{"compound": "ZrSi2", "space_group": "P6422", "method": "SCAN", "remark": "doubtful: it includes the strain energy of another functional's geometry", "E_form [eV per atom]": -0.49, "expt.": "ZrSi2 (C49, Cmcm): formation enthalpy -151 kJ/mol (298 K)"}
{"compound": "KReBr6", "space_group": "R-3", "system": "-3% biaxial strain in the (0001) plane, other dimensions held", "method": "DFT-r2SCAN", "average nearest-neighbor distance ⟨dNN⟩ [angstrom]": 2.575, "shortest Br–neighbor distance in the first coordination shell [angstrom]": 2.477, "longest Br–X distance (X = first-shell neighbor) [angstrom]": 2.477}
{"compound": "Y4Hf3Zr3O18", "space_group": "Cm", "method": "DFT-HSE06", "theoretical direct band gap [eV]": 4.518}
{"compound": "CaMnWO6", "space_group": "P312, trigonal", "method": "DFT-r2SCAN", "Voigt–Reuss–Hill shear modulus [GPa]": 57.16, "polycrystalline Young's modulus (Hill) [GPa]": 147.8, "elastic stiffness coefficient c11 [GPa]": 267.8, "elastic stiffness coefficient c12 [GPa]": 119.1, "elastic stiffness coefficient c13 [GPa]": 67.72, "elastic stiffness coefficient c33 [GPa]": 127.3}
{"compound": "Rb2MoOCl5", "space_group": "I4mm, tetragonal", "system": "keeping the Cs2MoOCl5 lattice", "method": "DFT-r2SCAN", "net spin moment [μ_B/atom]": 0.11}
{"compound": "C16H12N8Te2", "space_group": "P-1, triclinic", "method": "SOGGA", "remark": "doubtful", "average electron effective mass [m_e]": 5.25}
{"compound": "Ag2TlInS4", "space_group": "I-4, tetragonal", "method": "PET-OMat-S (machine-learned potential)", "volume [Å³/atom]": 25.8}
{"compound": "Nb3TiB2Sn2", "space_group": "P3m1, trigonal", "method": "DFT-PBEsol", "elastic stiffness coefficient c33 [GPa]": 261.9, "elastic stiffness coefficient c44 [GPa]": 119.4, "VRH Poisson's ratio": 0.262, "polycrystalline longitudinal sound velocity [km s⁻¹]": 5.949, "polycrystalline shear wave velocity [km s⁻¹]": 3.377, "θD from the mean sound velocity [K]": 444.6}
{"compound": "ErOs2", "space_group": "Fd-3m, cubic", "method": "PET-OMat-S (machine-learned potential)", "Voigt–Reuss–Hill shear modulus [GPa]": 27.24, "polycrystalline Young's modulus (Hill) [GPa]": 78.38, "elastic stiffness coefficient c11 [GPa]": 227.9, "elastic stiffness coefficient c12 [GPa]": 204.7, "elastic stiffness coefficient c44 [GPa]": 47.66, "VRH Poisson's ratio": 0.439}
{"compound": "CaMnAl6", "space_group": "P4/mmm", "method": "DFT-HSE06", "density of electronic states g(E) within roughly 0.2 eV on either side of the Fermi level [states/eV per atom]": 0.292, "maximum atom-resolved spin moment [Bohr magnetons]": 3.807}
{"compound": "ordered W0.5Mo0.5O3", "space_group": "P4/mmm, tetragonal", "method": "BLYP", "density of electronic states g(E) within roughly 0.2 eV on either side of the Fermi level [states/eV per atom]": 0.152}
{"compound": "Mg3Nb6O11", "space_group": "P-3m1, trigonal", "system": "-0.75% equibiaxial strain in (10-10)", "method": "GW (G0W0 from r²SCAN)", "theoretical Eg [eV]": 1.11}
{"compound": "Ba2HfO4", "space_group": "I4/mmm, tetragonal", "method": "DFT-HSE06", "incompressibility [GPa]": 119}
{"compound": "TaRh3", "space_group": "I4/mmm, tetragonal", "method": "DFT-r2SCAN", "incompressibility [GPa]": 282}
{"compound": "Ba4PtLi", "space_group": "C2/m, monoclinic", "method": "r²SCAN+rVV10", "E_form [eV per atom]": -0.25}
{"compound": "MgNb2O5", "space_group": "Cmcm, orthorhombic", "method": "TM", "optical transition energy (median) [eV]": 1.457}
{"compound": "Ti3Pt3GeSi2", "space_group": "Imm2", "method": "DFT-r2SCAN", "remark": "doubtful", "average electron effective mass [m_e]": 0.55}
{"compound": "ZnSn2Se3", "space_group": "I4/mmm", "method": "DFT-PBEsol", "elastic stiffness coefficient c33 [GPa]": 109.1, "elastic stiffness coefficient c44 [GPa]": 2.86, "VRH Poisson's ratio": 0.357}
{"compound": "Pt4Au3Sn", "space_group": "I4/mmm", "method": "DFT-HSE06", "theoretical Eg [eV]": 0.00}
{"compound": "C8H32N4O16P4", "space_group": "I-4, tetragonal", "method": "r²SCAN+D3(BJ)", "theoretical Eg [eV]": 6.20}
{"compound": "Ga4SnSb2Se", "space_group": "I-42m, tetragonal", "method": "MACE-MPA-0 (machine-learned potential)", "incompressibility [GPa]": 45}
{"compound": "BaCaHf2O6", "space_group": "Fm-3m", "method": "DFT-r2SCAN", "remark": "doubtful", "harmonic average of the effective mass of holes over crystal directions [m_e]": 1.302}
{"compound": "Li2MgCdAs2", "space_group": "P-4m2", "method": "MACE-MPA-0+D3(BJ) (machine-learned potential)", "wavenumber of the lowest-lying optical phonon at the Brillouin zone centre (negative if imaginary) [1/cm]": 74.56}
{"compound": "B4SbAsP2", "space_group": "Pm", "method": "TASK", "theoretical Eg [eV]": 0.53}
{"compound": "Y3Sc2SiTe5", "space_group": "C2/m, monoclinic", "system": "(010)-plane biaxial strain: +1.6%, cell clamped out of plane", "method": "DFT (LDA)", "density of electronic states g(E) within roughly 0.4 eV on either side of the Fermi level [states/eV per atom]": 0.335}
{"compound": "SrPdS2O", "space_group": "Cmcm", "system": "on the lattice of SrNiS2O", "method": "DFT-r2SCAN", "average nearest-neighbor distance ⟨dNN⟩ [angstrom]": 2.221, "mean bond length between the Pd site and its 2 nearest neighbours [angstrom]": 1.992}
{"compound": "C7BrF4N", "space_group": "Pna21", "system": "at 3 GPa", "method": "HSE06+D3", "average electron effective mass [m_e]": 2.65}
{"compound": "monoclinic tungsten trioxide", "space_group": "P2_1/c, monoclinic", "system": "+0.5% equibiaxial strain in (010)", "method": "DFT-PBEsol", "unit-cell parameter a [angstrom]": 7.681, "lattice parameter b [angstrom]": 7.494, "lattice parameter c [angstrom]": 10.84, "crystallographic density Dx [g/cc]": 6.973, "average nearest-neighbor distance ⟨dNN⟩ [angstrom]": 1.798, "shortest W–neighbor distance in the first coordination shell [angstrom]": 1.783, "expt.": "WO3 (monoclinic, P21/c): a = 7.297, b = 7.528, c = 7.68 Å (powder, P21/n setting, XRD Rietveld refinement, on the paper's own axes); unstrained WO3 (P21/c): density 7.16 g/cm³"}
{"compound": "Sr3Nb2O8", "space_group": "R-3m", "method": "DFT-HSE06", "theoretical Eg [eV]": 5.84}
{"compound": "Cd7Cu", "space_group": "Cmmm, orthorhombic", "method": "DFT-PBEsol", "remark": "without LO-TO splitting", "highest Γ-point phonon frequency [1/cm]": 161}
{"compound": "C4N5S3", "space_group": "P-1", "system": "-1% uniaxial strain along [010]", "method": "DFT (LDA)", "density of electronic states g(E) within roughly 0.4 eV on either side of the Fermi level [states/eV per atom]": 0.188}
{"compound": "MnRh5Cu2", "space_group": "I4/mmm, tetragonal", "system": "-0.8% equibiaxial strain in (100)", "method": "HSEsol", "density of electronic states g(E) within roughly 0.2 eV on either side of the Fermi level [states/eV per atom]": 0.672, "spin polarisation near the Fermi level [%]": 28.27, "maximum atom-resolved spin moment [Bohr magnetons]": 4.155}